Calculated properties

- TiO2 (space group P3_221): r2SCAN mean atomic volume 19.7 Å^3/atom; vs measured: TiO2 (P42/mnm): volume 10.39 Å³/atom (diffraction)
- Sn3Si2GeO12 (space group P2), at 10 GPa: PBE (remark: doubtful) lattice parameter c 7.665 Å